First-principles data

Experimentally, unstrained HfSiO4 (amorphous) has a band gap of 6.0 eV.
Q: What does BLYP give for HfSiO4 (space group I41md) (on the lattice of GeSiO4)?
A: The calculated band gap is 3.95 eV.

Q: What does DFT (PBE) give for ordered KTa0.5Nb0.5O3 (space group Pmm2, no. 25) (remark: doubtful)?
A: The hole mass (harmonic mean over directions) is 1.528 m_e.

Task: estimate the rev-vdW-DF2 result for Ge1 Pb1 S2 (space group Pmc2_1, no. 26) (remark: doubtful).
Answer: hole mass (harmonic mean over directions) 0.764 m_e

In the lab, unstrained Cu2 S4 Sn1 Zn1 (kesterite, I-42m) shows a = 5.427, c = 10.848 Å (powder, X-ray diffraction) and a density of 4.567 g/cm³ (powder, X-ray density, X-ray diffraction).
Q: What does DFT (PBE) give for Cu2 S4 Sn1 Zn1 (space group I-42m, no. 121) (-2% uniaxial strain along [001])?
A: The lattice constant a is 5.509 Å, the lattice constant c is 10.75 Å, the density is 4.472 g/cm³, the mean distance to the nearest neighbour is 2.342 Å, the shortest distance from Zn to its first shell of neighbours is 2.372 Å and the longest distance from Zn to its first shell of neighbours is 2.372 Å.

Measurements on B1 P1 (adamantine, F-43m) find a band gap of 2.0 eV (300 K).
Task: estimate the r2SCAN meta-GGA result for B1 P1 (space group Fmm2, no. 42).
Answer: calculated band gap 0.17 eV

Q: What does PET-MAD-S 1.6+D3(BJ) (machine-learned potential) give for 1T-HfSe2 (space group P-3m1, no. 164) (-2% biaxial strain in the (0001) plane)?
A: The lowest optical phonon at the zone centre (negative if imaginary) is 111.7 cm⁻¹.

Q: What does PET-OMAD-S (machine-learned potential) give for Cs2 I2 Ni3 P2 (space group Fmm2, no. 42)?
A: The volume is 28.4 Å³/atom.

Q: What does DFT (PBE) give for In2NSb (space group R3m) (-0.75% uniaxial strain along [11-20])?
A: The density of states within about 0.2 eV of the Fermi level is 0.313 states/eV per atom.

Q: What does DFT (PBEsol) give for Mo1 N2 Ti1 (space group C2/m, no. 12) (+1.6% biaxial strain in the (100) plane)?
A: The longest distance from N to its first shell of neighbours is 2.185 Å and the strain normal to the (100) plane is -1.126 %.

Q: What does PBE+D3(BJ) give for F8 P1 Ta1 (space group Cmmm, no. 65) (at 1.5 GPa)?
A: The calculated smallest direct gap is 2.431 eV.

Q: What does HSE06@PBE give for CdSnO2 (space group P4mm) (remark: doubtful: the step to a band edge, which was taken from another method's bands, may not hold here)?
A: The calculated smallest direct gap is 1.402 eV.

As measured, PdS2 (Pbca) has a = 5.46, b = 5.541, c = 7.531 Å (powder, on the paper's own axes) and a density of 4.75 g/cm³.
Q: What does rVV10 give for orthorhombic PdS2 (space group Pbca)?
A: The lattice constant a is 5.591 Å, the lattice constant b is 5.665 Å, the lattice constant c is 7.509 Å, the density is 4.763 g/cm³ and the mean distance to the nearest neighbour is 2.202 Å.

Q: What does r2SCAN meta-GGA give for CdHgS2 (space group R3m) (on the lattice of MgHgS2)?
A: The mean distance to the nearest neighbour is 2.504 Å and the mean distance from the Cd site to its 4 nearest neighbours is 2.499 Å.

Task: estimate the GFN1-xTB (tight binding) result for Al2GaP2As (space group P3m1) (-3% biaxial strain in the (10-10) plane).
Answer: energy relative to the unstrained cell 16.88 meV/atom and mean in-plane stress, positive in tension -4.260 GPa

Q: What does rev-vdW-DF2 give for Al1 La1 Si1 (space group I4_1md, no. 109)?
A: The volume is 22.9 Å³/atom.

Task: estimate the WC result for Cd1 O3 Ta1 (space group Pm-3m, no. 221).
Answer: density of states within about 0.2 eV of the Fermi level 0.390 states/eV per atom

Q: What does DFT (PBEsol) give for Ag1 Al1 Te2 (space group Pm, no. 6) (-1.5% uniaxial strain along [100])?
A: The energy relative to the unstrained cell is 0.341 meV/atom and the uniaxial stress, positive in tension is -0.332 GPa.

Task: estimate the DFT (PBE) result for ordered Hf0.5Zr0.5Si (space group P4/mmm, no. 123).
Answer: formation energy -0.64 eV/atom

In the lab, Ag1 Cl1 (Fm-3m) shows a volume of 21.33 Å³/atom (diffraction).
Task: estimate the DFT (PBE) result for Ag1 Cl1 (space group P6_3mc, no. 186).
Answer: volume 27.6 Å³/atom

Task: estimate the PBE+D3(BJ) result for ZnO (space group P63/mmc).
Answer: energy relative to the zinc blende structure 263.4 meV/atom

Task: estimate the PET-OMat-S (machine-learned potential) result for Au1 Cl6 Na2 Y1 (space group Fm-3m, no. 225) (at 6 GPa).
Answer: volume 26.0 Å³/atom

Q: What does EAM (force field) give for Ta1 W1 (space group Cmmm, no. 65) (remark: without LO-TO splitting)?
A: The highest zone-center phonon is 199 cm-1.

Task: estimate the DFT (PBEsol) result for NaLi2CuMoSe4 (space group P-42m) (remark: not the ground state).
Answer: magnetic moment 0.22 μB/atom

Q: What does SevenNet-0 (machine-learned potential) give for As2 Cl12 Cs4 Ni1 (space group R-3m, no. 166)?
A: The lowest optical phonon at the zone centre (negative if imaginary) is 24.09 cm⁻¹.

Task: estimate the DFT (PBE) result for NaNbO3 (space group R3m) (+2.4% biaxial strain in the (0001) plane, other dimensions held).
Answer: energy relative to the unstrained cell 12.82 meV/atom and mean in-plane stress, positive in tension 6.424 GPa

When unstrained TaO2F (Pm-3m) is measured, the optical gap is 4.1 eV (powder, diffuse reflectance).
Q: What does DFT (PBE) give for TaO2F (space group P42/mmc) (-1.6% biaxial strain in the (100) plane)?
A: The calculated band gap is 2.22 eV.

Task: estimate the MACE-MPA-0 (machine-learned potential) result for Hf2TiTaSi4 (space group Pmm2).
Answer: volume 16.5 Å³/atom

Task: estimate the SevenNet-l3i5 (machine-learned potential) result for ScPb2NbO6 (space group Pmm2).
Answer: formation energy -2.25 eV/atom

Q: What does r2SCAN meta-GGA give for Pb3 Si5 (space group Pmm2, no. 25) (+1% uniaxial strain along [100])?
A: The lattice constant a is 4.099 Å, the lattice constant b is 4.239 Å, the lattice constant c is 12.42 Å, the density is 5.864 g/cm³, the mean distance to the nearest neighbour is 2.509 Å and the shortest distance from Si to its first shell of neighbours is 2.409 Å.

In the lab, Cu1 Ti1 (amorphous) shows a Young's modulus of 98.6 GPa.
Q: What does EAM (force field) give for Cu1 Ti1 (space group P-6m2, no. 187) (remark: doubtful: it relaxed to a cell whose proportions differ from the given one's by over 8%)?
A: The shear modulus (Hill average) is 33.45 GPa, the Young's modulus (Hill average) is 89.95 GPa, the elastic constant C11 is 137.1 GPa, the elastic constant C12 is 93.73 GPa, the elastic constant C13 is 55.80 GPa and the elastic constant C33 is 184.6 GPa.

Task: estimate the DFT (PBE) result for C15 TaV2 (space group Fd-3m) (+3.6% biaxial strain in the (001) plane).
Answer: density of states within about 0.2 eV of the Fermi level 1.204 states/eV per atom, energy relative to the unstrained cell 22.76 meV/atom and mean in-plane stress, positive in tension 7.269 GPa

Task: estimate the rev-vdW-DF2 result for ordered GeS0.25Se0.5Te0.25 (space group Pm, no. 6) (+2% biaxial strain in the (001) plane, other dimensions held).
Answer: hole mass (harmonic mean over directions) 0.892 m_e, energy relative to the unstrained cell 4.982 meV/atom and mean in-plane stress, positive in tension 1.647 GPa